As measured, unstrained RuO2 (P42/mnm) has a volume of 10.46 Å³/atom (diffraction). At the PBEsol level, RuO2 (P42/mnm) (+1.5% uniaxial strain along [100]) shows an average volume per atom of 10.3 Å3/atom.

In the lab, Al2O11Si4 (P-1) shows a volume of 13.02 Å³/atom (diffraction). According to SevenNet-0+D3(BJ) (machine-learned potential), pyrophyllite dehydroxylate (Al2O11Si4) has an average volume per atom of 13.1 Å3/atom.

At the MS-PBEl level, H2LiNaS2 (C2) shows an average volume per atom of 19.7 Å3/atom.

Measurements on unstrained Fe (Im-3m) find a volume of 11.64 Å³/atom (10 K, diffraction). At the PBEsol level, ε-Fe (-1.5% biaxial strain in the (11-20) plane) shows an average volume per atom of 9.6 Å3/atom.

According to PBEsol, Cd2Mg2Te5Zn (R3m) has an average volume per atom of 32.6 Å3/atom.

Measurements on CCaO3 (R-3c) find a volume of 12.24 Å³/atom (diffraction). According to PBEsol, CCaO3 (C2/m) has an average volume per atom of 11.7 Å3/atom.

According to r2SCAN, CaRhNiSi2 (I-4m2) (+1.2% uniaxial strain along [110]) has an average volume per atom of 15.9 Å3/atom.

According to r2SCAN, Br2Cl4InK2Li (P1) has an average volume per atom of 32.9 Å3/atom.

According to SOGGA, AlIn2Sb3 (Cm) has an average volume per atom of 32.4 Å3/atom.

According to rVV10, MoNi (Pmma) has an average volume per atom of 13.5 Å3/atom.

According to PET-OMAD-S (machine-learned potential), PSc4Se3 (Pm-3m) (-2% biaxial strain in the (111) plane) has an average volume per atom of 18.9 Å3/atom.

According to r2SCAN+D4+SOC, La3LuS4TeSe (P1) has an average volume per atom of 32.4 Å3/atom.

At the PBEsol level, GaAl6Sb7 (I-4m2) shows an average volume per atom of 29.1 Å3/atom.

According to HISS, Hf2NiRh (P4/mmm) has an average volume per atom of 16.5 Å3/atom.

At the optB88-vdW level, CuNiP2Sr (I-4m2) shows an average volume per atom of 16.3 Å3/atom.

According to SCAN+rVV10, Se2SnTa (P-6m2) has an average volume per atom of 23.2 Å3/atom.

At the PET-MAD-S 1.6+D3(BJ) (machine-learned potential) level, AlF4Ga3Se4 (P3m1) shows an average volume per atom of 21.3 Å3/atom.

Experiment gives Bi2Pd (I4/mmm) a volume of 24.46 Å³/atom (diffraction). At the SevenNet-l3i5 (machine-learned potential) level, Bi2Pd (Pa-3) shows an average volume per atom of 26.3 Å3/atom.

When Ba2BiSbO6 (R-3) is measured, the volume is 15.66 Å³/atom (diffraction). According to r2SCAN, Ba2BiSbO6 (R-3) has an average volume per atom of 15.7 Å3/atom.

At the PBEsol level, beta1-AlCu3 (Fm-3m) shows an average volume per atom of 12.0 Å3/atom.

When YAlO3 (P63/mmc) is measured, the volume is 12.34 Å³/atom (diffraction). At the mBEEF level, YAlO3 (Pnma) shows an average volume per atom of 10.2 Å3/atom.

As measured, Ag3Sn (Pmmn) has a volume of 18.49 Å³/atom (diffraction). According to r2SCAN+rVV10, Ag3Sn (P6_3/mmc) has an average volume per atom of 18.5 Å3/atom.

In experiments on PdSn (Pnma), the volume is 18.74 Å³/atom (diffraction). At the SevenNet-l3i5 (machine-learned potential) level, PdSn (Cmcm) shows an average volume per atom of 19.5 Å3/atom.

At the LDA level, Cd5MgS2Te4 (P3m1) (at 6 GPa) shows an average volume per atom of 26.9 Å3/atom.